Computed values

Compound; Symmetry; Case; Method; Result; measured
ordered MgSn0.5Ge0.5O3; R3; -; HSEsol; computed smallest direct gap 4.338 eV; -
silver hydrogen fluoride; R-3m; -; PBEsol; volume 13.8 Å³ per atom; -
BaCuB2O5; C2; (001) plane strained biaxially by +4.5%; PBE; volume 14.1 Å³ per atom; unstrained BaCuB2O5 (C2): volume = 13.04 Å³/atom (diffraction)
WTi2; I4/mmm; (001) plane strained biaxially by +0.75%; PBEsol; "density of states within about 0.2 eV of the Fermi level 1.730 states/eV per atom; mean Fermi velocity 2.653 10⁵ m/s; energy relative to the unstrained cell 0.952 meV/atom; mean in-plane stress, positive in tension 1.461 GPa"; -